Nd$_{10}$OSe$_{14}$ (space group No. 142) was studied in vdW-DF-cx, where its atomic volume equals 25 Å³ per atom. When it is measured, the volume is 25.10 Å³/atom (293 K, diffraction).
Sc$_2$Al (space group No. 194) was studied in LAK, where its spin moment per Sc atom equals 0.27 μB.
Within BLYP, CrAs (space group No. 62) is found to have an E$_f$ of -0.1 eV atom⁻¹.
Zn2Te3O8 (space group C2/c) was studied in r2SCAN0, where its E$_f$ equals -1.3 eV atom⁻¹. When it is measured, the formation enthalpy is -1722 kJ/mol (powder, 298.15 K, acid-solution calorimetry in 5 N HCl).
antimonselite (Sb$_2$Se$_3$) was studied in revPBE (remark: it relaxed far from the starting structure; of the electrons alone, at long wavelengths), where its refr. index equals 2.97 and its birefringence Δn equals 1.81. In the lab, Sb2Se3 (Pnma) shows a refractive index of 4.05 (at 1550 nm, crystalline state, ellipsometry).
wittichenite BiCu$_3$S$_3$ was studied in HSE06, where its atomic volume equals 20 Å³ per atom. Experiment gives BiCu3S3 (P212121) a volume of 19.26 Å³/atom (diffraction).
Within BLYP, Fe2P-type Ni$_2$P is found to have an E$_f$ of -0.3 eV atom⁻¹. In the lab, it shows a formation enthalpy of -44 kcal/mol (298 K).
Hf$_2$SnC MAX phase was studied in RPBE, where its E$_f$ equals -0.7 eV atom⁻¹.
monoclinic Ga$_2$O$_3$ (using the r²SCAN-relaxed structure) was studied in HISS, where its calculated minimum direct energy gap equals 5.34 eV. Experiment gives it a smallest direct gap of 4.9 eV (β, ARPES).
Bi2Hg3S2Cl8 (space group C2/m) (on the r2SCAN+rVV10 structure) was studied in DD-RSH-CAM with spin-orbit coupling, where its calculated minimum direct energy gap equals 4.22 eV. As measured, it has a band gap of 3.26 eV (optical measurement).
LiH (space group Fm-3m) (on the r2SCAN structure) was studied in evGW0, where its calculated minimum direct energy gap equals 5.76 eV.
Within SCAN, Mn$_3$B$_4$ (space group No. 71) is found to have an E$_f$ of -0.4 eV atom⁻¹. Experimentally, it has a formation enthalpy of -236.4 kJ/mol (orthorhombic, 298 K).
Within revTPSS, xenotime YPO$_4$ is found to have an E$_f$ of -3.1 eV atom⁻¹.
calciotantite (CaTa$_4$O$_{11}$) (using the r²SCAN-relaxed structure) was studied in CAM-B3LYP, where its calculated band-gap energy equals 8.3 eV. As measured, CaTa4O11 (P6322) has a band gap of 4.5 eV (optical transmission).
Within PBEsol-1/2, ceria (CeO2) (space group Fm-3m) (on the r2SCAN structure) is found to have a calculated minimum direct energy gap of 2.73 eV. Measurements on it find a smallest direct gap of 3.27 eV (cubic fluorite, powder, UV-vis absorption).
K$_2$O$_2$ (space group No. 64) was studied in revPBE+D3, where its E$_f$ equals -1.1 eV atom⁻¹. When it is measured, the formation enthalpy is -494.1 kJ/mol (298.15 K).
K$_3$SmGa$_3$B$_{12}$S$_{12}$I (space group No. 182) was studied in SCAN (remark: 4f levels left out), where its calculated band-gap energy equals 2.8 eV. Experiment gives it an optical gap of 2.35 eV (diffuse reflectance).
CaSiN$_2$ (space group No. 61) (using the r²SCAN-relaxed structure) was studied in evGW0, where its calculated minimum direct energy gap equals 5.61 eV. In experiments on it, the optical gap is 4.5 eV (at an unstated temperature, by diffuse reflectance).
Within LAK, Ba$_2$GdInSe$_5$ (space group No. 36) is found to have an E$_f$ of -1.9 eV atom⁻¹.
rock-salt RbBr (space group Fm-3m) was studied in vdW-DF2, where its atomic volume equals 43 Å³ per atom. When it is measured, the volume is 40.65 Å³/atom (diffraction).
Within BLYP, rutile ZnF$_2$ (remark: the highest of several in any direction) is found to have a ν$_{LO}$(Γ) of 453 cm^-1.
BaHgS$_2$ (space group No. 26) was studied in r²SCAN, where its E$_f$ equals -1.4 eV atom⁻¹.
monoclinic CrS was studied in revTPSS (remark: in its own antiferromagnetic order), where its magnetization M equals 0.0 μB/atom.
Within revPBE+D3, zircon-type HoVO$_4$ is found to have a length of lattice vector a of 7.115 Å and a c lattice constant of 6.281 Å. In experiments on it, a = 7.123, c = 6.289 Å (zircon, powder XRD).